Simulation summary

| crystal | symmetry | system | lab value | functional | remark | result |
|---|---|---|---|---|---|---|
| SnZnSe2 | P63mc | neutral tin vacancy (VSn), 32-atom cell, μi = μi(pure element) | - | r²SCAN+D3(BJ) | - | formation energy 1.96 eV |
| Mg5Rh6Bi | Cmmm | (010) face, 6.6 Å slab | - | r2SCAN | - | mean distance to the nearest neighbour 2.662 Å; distance between the film's outermost nuclei 4.767 Å; shortest distance between two atoms 2.602 Å |
| AuRhO2 | P63/mmc | (10-10) face, 5.3 Å slab | - | r²SCAN+D3(BJ) | - | surface energy 1.43 J/m2 |
| Au5Sn | R32 | rhenium dopant on a gold site (ReAu) (next to 10 Au and 2 Sn), 1 in every 20 substituted | - | PBEsol | doubtful | substitution energy 2.44 eV |
| LaIrCoO6 | P312 | (11-20) face, 10.1 Å slab | - | HSE06 | doubtful: this k-mesh is coarse for a metal | electron affinity 6.06 eV |
| Ag7Cu | Fm-3m | - | - | optB88-vdW | - | density of states within about 0.4 eV of the Fermi level 0.265 states/eV per atom |
| Au5Cu3 | P4/mmm | - | - | PBEsol | without LO-TO splitting | highest zone-center phonon frequency 202 cm-1 |
| Ni4Au | C2/m | - | - | LDA | - | density of states within about 0.4 eV of the Fermi level 1.577 states/eV per atom; spin polarisation near the Fermi level -58.92 %; largest spin moment on one atom 0.610 μB |
| Mg3Ag4Al | R-3m | neutral magnesium-on-silver antisite defect (MgAg) (8-fold site), 32 atoms per supercell | - | HISS | - | density of states within about 0.4 eV of the Fermi level 0.211 states/eV per atom |
| GaAl2P3 | P3m1 | neutral aluminum-on-phosphorus antisite defect (AlP) (site 2 of 6), 48 atoms per supercell | - | HSE06 | doubtful | theoretical widest gap near the Fermi level 0.600 eV; net spin moment of the cell 0.500 μB; largest spin moment on one atom 0.050 μB |
| SrSn4 | Cmcm | - | band gap = 0 eV (a metal, no gap) | HSE06 | - | theoretical band gap 0.00 eV |
| ScZrP2 | R-3m | (11-20) face, 9.2 Å slab | - | OFR2 | - | work function 3.75 eV |
| RbKN4 | C2/m | (010) face, 6.7 Å slab | - | r2SCAN | - | surface energy 0.28 J/m2 |
| Rb2AgCoCl6 | P-3m1 | (10-10) face, 5.9 Å slab | - | N12-SX | - | ionization energy 5.66 eV |
| BaAu2In | R-3m | strontium dopant on a barium site (SrBa), 1 in every 8 substituted | - | PET-OMAD-S (machine-learned potential) | - | substitution energy -0.03 eV |
| BaCuO2 | P3121 | neutral interstitial oxygen (O(i)), 36 atoms per supercell | - | HSE06 | - | density of states within about 0.4 eV of the Fermi level 0.215 states/eV per atom |
| In3Se2S2 | C2/m | (110) surface, 7.4 Å film | - | PBEsol+D3(BJ) | doubtful: it includes the strain energy of another functional's geometry | surface energy 0.79 J/m2 |
| Fe2Al | P-3m1 | (0001) face, 10.2 Å slab | - | PBEsol | - | net magnetic moment 1.42 μB/atom |
| InAl5P6 | C222 | neutral phosphorus-on-aluminum antisite defect (PAl) (site 2 of 3), 24-atom cell, μi = μi(pure element) | - | LDA | doubtful: it includes the strain energy of another functional's geometry | formation energy 2.84 eV |
| Hf3TiN4 | C2/m | neutral nitrogen vacancy (VN) (site 4 of 5), 48-atom cell, μi = μi(pure element) | - | r2SCAN | doubtful | formation energy 3.38 eV |
| YScIn2N4 | P4mm | (110) face, 9.4 Å slab | - | HSE06 | - | theoretical band gap 1.64 eV |
| La2NbO5 | I4/m | neutral oxygen vacancy (VO) (next to 1 Nb), 32-atom cell, μi = μi(pure element) | - | N12 | doubtful: it includes the strain energy of another functional's geometry | formation energy 4.50 eV |
| Sr2ScO3F | P4/nmm | (100) face, 4.0 Å slab | - | r²SCAN+D3(BJ)-ATM | - | electron affinity 1.06 eV |
| orthorhombic Ba2SiO4 | Pnma | V substituting for Si, 1 in 4 | - | PBEsol | - | substitution energy 2.27 eV |